Computed values

When substitutional niobium on the tungsten site (site 3 of 3) in W3TaS4Se4 (#156) (1 out of 9) is calculated with SevenNet-0 (machine-learned potential) (remark: doubtful: it includes the strain energy of another functional's geometry), the ΔE_sub is -0.5 eV. We ran DFT (PBEsol) on the (010) ordered In0.5Al0.5N surface (#8) (5.0-Å-thick slab) and found that its ionisation energy is 5.3 eV. We ran DFT (r2SCAN) on a neutral Rb vacancy in Rb2PbCl6 (Fm-3m) (36-atom cell) and found that its max. atomic spin moment m_s is 0.035 μ_B. When a sheet of Ge2Sc2Se5 (#164) (number of layers: 1) is calculated with hybrid DFT (HSE06), the calculated VBM–CBM gap is 1.4 eV. We ran revPBE+D3(BJ) on the (11-20) ordered In0.4Ga0.2Al0.4P surface (#160) (6.0-Å-thick slab) (remark: doubtful: it includes the strain energy of another functional's geometry) and found that its surface energy per unit area is 1.1 J m-2. We ran r2SCAN+D3(BJ)-ATM on a neutral cadmium monovacancy (site 1 of 2) in ordered Li2CdSi0.5Ge0.5O4 (#6) (supercell size: 32 atoms) and found that its total spin moment m_s of the cell is 2 μ_B and its max. atomic spin moment m_s is 0.356 μ_B. When NaTaO3 (phase not stated) is measured, the band gap is 4.0 eV (powder, NiO-loaded photocatalyst). We ran DFT (PBEsol) on tetragonal NaTaO3 (P4/mbm) and found that its calculated VBM–CBM gap is 2.3 eV. As measured, GeO2 (P42/mnm) has an electronic permittivity of 4.4 (along c) and a refractive index of 2.05 (tetragonal, rutile). When argutite (GeO2) is calculated with DFT (PBE) (remark: doubtful), the ε_∞ (isotropic average) is 4.559 and the n_avg (long-wavelength limit, mean over directions) is 2.135. We ran optB88-vdW on ordered Ge0.75Si0.25O2 (#10) and found that its hole conductivity effective mass (directional harmonic mean) is 1.359 m_0. We ran MACE-MPA-0+D3(BJ) (machine-learned potential) on substitutional tin on the indium site (next to 1 In and 3 Te) in ordered InTe0.5Se0.5 (#186) (1 out of 16) and found that its ΔE_sub is 0.2 eV. We ran HSE06@PBE on a neutral tellurium monovacancy (3-fold site) in GeSb2Se2Te2 (#160) (supercell size: 28 atoms) and found that its calculated maximum gap around the Fermi energy is 0.401 eV and its calculated highest occupied to lowest unoccupied eigenvalue gap is 0.401 eV. When a (100) film of CuNiCo (~12 Å slab cut parallel to {0001} of the hexagonal parent structure, with Rh occupying the outermost Co sites) is calculated with DFT (PBEsol), the net magnetization is 0.5 μB per atom. When HfVSi (P4/nmm) is calculated with DFT (r2SCAN), the DOS near E_F (about ±0.4 eV) is 0.441 states/eV per atom. When ordered SnSe0.25S1.75 (#160) is calculated with DFT (PBE), the effective mass of electrons is 0.39 m_0. When a sheet of InBi2SbTe6 is calculated with hybrid DFT (HSE06), the calculated maximum gap around the Fermi energy is 0.732 eV and the calculated highest occupied to lowest unoccupied eigenvalue gap is 0.732 eV. When substitutional gallium on the tungsten site (site 2 of 4) in ordered WSe1.25Te0.75 (#156) (1 out of 12) is calculated with PET-OMat-S+D3(BJ) (machine-learned potential), the ΔE_sub is 2.5 eV. We ran DFT (r2SCAN) on the (11-20) surface of B2NP (R3m) (8.7 Å film) and found that its calculated min. direct gap is 1.299 eV. We ran DFT (PBEsol) on the (010) monoclinic NaOH surface (8.4-Å-thick slab) and found that its calculated min. direct gap is 2.770 eV. We ran DFT (PBE) on the (11-20) ordered GaAs0.5Sb0.5 surface (#156) (4.2-Å-thick slab) and found that its surface energy per unit area is 0.3 J m-2. We ran PBE+D3(BJ) on substitutional nitrogen on the oxygen site in SnOS (#198) (1 out of 16) and found that its total spin moment m_s of the cell is 1.066 μ_B and its max. atomic spin moment m_s is 0.464 μ_B. When the (11-20) Hg2MgS2Se surface (#156) (4.3-Å-thick slab) is calculated with DFT (PBE), the surface energy per unit area is 0.1 J m-2. When PbSn3C2Ge2 (#160) is calculated with DFT (PBEsol) (remark: doubtful: the cell and its end members may not have kept one structure), the energy of mixing ΔE_mix (reference states: Pb2CGe and Sn2CGe, both in space group R3m) is -52.37 meV per atom. We ran PET-OMat-S (machine-learned potential) on MgGeN2 (R3m) and found that its lowest zone-center optical phonon frequency (negative if imaginary) is 145.6 cm-1. When a neutral phosphorus monovacancy in Al3PAs2 (#119) (supercell size: 30 atoms) is calculated with RPBE, the total spin moment m_s of the cell is 1 μ_B and the max. atomic spin moment m_s is 0.035 μ_B.